Simulation summary

Mg4As2Te (space group P-6m2, no. 187) / DFT-PBEsol / volume: 29.4 Å³/atom
HfVO4 (space group P-4m2, no. 115) / CHGNet 0.3.0 (machine-learned potential) / volume: 11.0 Å³/atom
Ga3P2Sb (space group I-4m2), -4.5% biaxial strain in the (110) plane / DFT-PBE / volume: 22.5 Å³/atom
MnCoSeTe (space group P3m1), +1% uniaxial strain along [0001] / PET-OMat-S (machine-learned potential) / volume: 18.4 Å³/atom
Al3B5N8 (space group Amm2, no. 38), at p = 4 GPa / PBEsol+D3(BJ) / volume: 9.4 Å³/atom
MgCuAl4O8 (space group F-43m, no. 216) / MACE-MPA-0 (machine-learned potential) / volume: 9.8 Å³/atom
ZrSiO4 (space group F-43m, no. 216) / PBE+U / volume: 23.7 Å³/atom; vs experimental value: ZrSiO4 (I41/amd): volume 10.94 Å³/atom (diffraction)
SiC (space group Pmm2) / DFT (r2SCAN) / volume: 10.7 Å³/atom; vs experimental value: SiC (27-layer polytype, R3m): volume 10.34 Å³/atom (diffraction)
MoSiC2 (space group P63mc), +2% biaxial strain in the (0001) plane / DFT-PBE / volume: 12.1 Å³/atom
EuO (space group R3m, no. 160) / CHGNet 0.3.0 (machine-learned potential) (remark: not the ground state) / volume: 21.0 Å³/atom; vs experimental value: EuO (Fm-3m): volume 17.01 Å³/atom (diffraction)
ordered PdIn1.25Ga0.75 (space group P-43m, no. 215) / MACE-MPA-0 (machine-learned potential) / volume: 21.1 Å³/atom
theta-TaN (space group P-6m2, no. 187), +2.4% [0001] uniaxial strain / DFT (r2SCAN) / volume: 10.9 Å³/atom; vs experimental value: unstrained TaN (P-6m2): volume 10.78 Å³/atom (diffraction)
SbGaP2 (space group P-4m2, no. 115) / PET-OMat-S (machine-learned potential) / volume: 25.2 Å³/atom
ordered Sn0.4Si0.6 (space group Cm, no. 8), -1% biaxial strain parallel to (001) / DFT (r2SCAN) / volume: 25.1 Å³/atom
TlBGaAl2As5 (space group R3m, no. 160) / PET-OMat-S (machine-learned potential) / volume: 23.1 Å³/atom
ordered BiTe0.5Se0.5 (space group P3m1, no. 156), +1.5% biaxial strain parallel to (0001) / GFN1-xTB (tight binding) / volume: 28.8 Å³/atom
GeSb2Te4 (space group I-4m2, no. 119) / PET-MAD-S 1.6 (machine-learned potential) / volume: 31.8 Å³/atom
ordered NbW0.5Mo1.5 (space group Cmm2, no. 35), -3% biaxial strain parallel to (001) / DFT-PBE / volume: 16.0 Å³/atom
4H-ZnS / DFT-PBEsol / volume: 19.3 Å³/atom; vs experimental value: volume 19.81 Å³/atom (4-layer polytype, diffraction)
Os2MgZn4Ga (space group R-3m) / DFT-PBE / volume: 14.6 Å³/atom
PtIrSi (space group F-43m) / PET-OMat-S (machine-learned potential) / volume: 15.3 Å³/atom
ordered W0.5Mo0.5 (space group Cmmm, no. 65), -3% biaxial strain parallel to (001) / DFT-PBEsol / volume: 15.0 Å³/atom
CaIn (space group Pm-3m, no. 221) / DFT (r2SCAN) / volume: 28.4 Å³/atom
HfSn3S8 (space group R-3m, no. 166), +1% biaxial strain parallel to (0001) / DFT-PBEsol / volume: 23.3 Å³/atom